Calculated properties

HSE06 run on α-germanium selenide [Pnma], (001) in-plane biaxial strain of -1.5% finished: calculated smallest direct gap = 1.386 eV [experiment: unstrained GeSe (Pnma): smallest direct gap = 1.15 eV (single crystal, room-temperature absorption)]
EAM (force field) run on Ni₃Pt₄Pd [I4/mmm], (110) in-plane biaxial strain of +0.5% finished: E(ε) − E(0) = 0.594 meV atom⁻¹, direction-averaged in-plane stress σip (positive for tension) = 1.438 GPa
r²SCAN run on In₅Ag [I4/mcm], external pressure of 2 GPa finished: a-axis lattice constant = 7.084 Å, c-axis lattice parameter = 11.46 Å, mass density = 7.875 g/cm³, average nearest-neighbor distance = 2.946 Å, minimum first-shell distance around Ag = 2.865 Å, longest center-to-vertex distance in the Ag coordination polyhedron = 2.986 Å
PET-OMat-S (machine-learned potential) run on Ru3Ir2Co7 [P3m1] finished: isotropic shear modulus μ (Hill approximation) = 118.7 GPa, isotropic Young's modulus in the Voigt–Reuss–Hill (VRH) scheme = 299.8 GPa, C11 = 392.5 GPa, C12 = 132.0 GPa, C13 = 114.9 GPa, C33 = 385.5 GPa